DFT results

* Ba6Al4(B6O13)(B6O14)(BO3)2 (P-1): PBE+D3 unit-cell edge length a 7.048 angstrom, lattice constant b 13.924 angstrom, cell length c 14.773 angstrom, interaxial angle alpha 86.55 °, lattice parameter β 89.07 °, γ 83.53 °
* In6S7 (No. 11): DFT (PBEsol) unit-cell edge length a 9.054 angstrom, lattice constant b 3.875 angstrom, cell length c 17.086 angstrom, lattice parameter β 101.76 °; vs lab value: a = 9.09, b = 3.887 Å (crystal structure determination, on the paper's own axes)
* C15 CeAl2: MS2 unit-cell edge length a 7.937 angstrom; vs lab value: a = 8.06 Å (C15 (Cu2Mg type), diffraction)
* Cs2AgBiBr6 (Fm-3m): vdW-DF-cx unit-cell edge length a 11.234 angstrom; vs lab value: a = 11.278 Å (cubic double perovskite, 300 K, neutron powder diffraction)
* skutterudite CeFe4P12: vdW-DF2 unit-cell edge length a 8.056 angstrom; vs lab value: a = 7.792 Å (filled skutterudite, X-ray diffraction)
* zinc-blende CuF: r²SCAN-L unit-cell edge length a 4.792 angstrom
* K2Mo3O10 (No. 15): BLYP unit-cell edge length a 14.444 angstrom, lattice constant b 9.006 angstrom, cell length c 8.757 angstrom, lattice parameter β 97.81 °
* Cr3B4 (No. 71): HSEsol unit-cell edge length a 2.906 angstrom, lattice constant b 3.091 angstrom, cell length c 12.850 angstrom; vs lab value: a = 2.952, b = 2.986, c = 13.02 Å (diffraction, on the paper's own axes)
* α-ThSi2-type LaSi2: revPBE+D3 unit-cell edge length a 4.231 angstrom, cell length c 13.746 angstrom; vs lab value: a = 4.31, c = 13.8 Å (β, α-ThSi2 type)
* paramelaconite (Cu4O3): optB86b-vdW unit-cell edge length a 5.850 angstrom, cell length c 9.869 angstrom; vs lab value: a = 5.84, c = 9.93 Å (paramelaconite, tetragonal)
* AlCl3 (C2/m): DFT (r2SCAN) unit-cell edge length a 5.958 angstrom, lattice constant b 10.315 angstrom, cell length c 6.363 angstrom, lattice parameter β 107.57 °; vs lab value: a = 5.914, b = 10.234, c = 6.148 Å (diffraction structure refinement, on the paper's own axes)
* zinc-blende BP: DFT (PBEsol) unit-cell edge length a 4.521 angstrom; vs lab value: a = 4.538 Å (zinc blende, single crystal, 100 K, single-crystal XRD)
* corundum-type Mg4Ta2O9: revTPSS unit-cell edge length a 5.178 angstrom, cell length c 14.047 angstrom; vs lab value: a = 5.161, c = 14.043 Å
* Magnéli phase W10O29: SCAN unit-cell edge length a 12.148 angstrom, lattice constant b 3.756 angstrom, cell length c 23.621 angstrom, lattice parameter β 94.95 °; vs lab value: a = 12.08, b = 3.782, c = 23.62 Å (polycrystal, powder X-ray diffraction, on the paper's own axes)
* K3SbS4 (Cmc21): r²SCAN+rVV10 unit-cell edge length a 10.585 angstrom, lattice constant b 11.229 angstrom, cell length c 7.640 angstrom; vs lab value: a = 10.712, b = 11.289, c = 7.705 Å (diffraction, on the paper's own axes)
* K2CuNbS4 (No. 70): SCAN unit-cell edge length a 5.516 angstrom, lattice constant b 13.118 angstrom, cell length c 23.123 angstrom; vs lab value: a = 5.585, b = 13.132, c = 23.126 Å (diffraction, on the paper's own axes)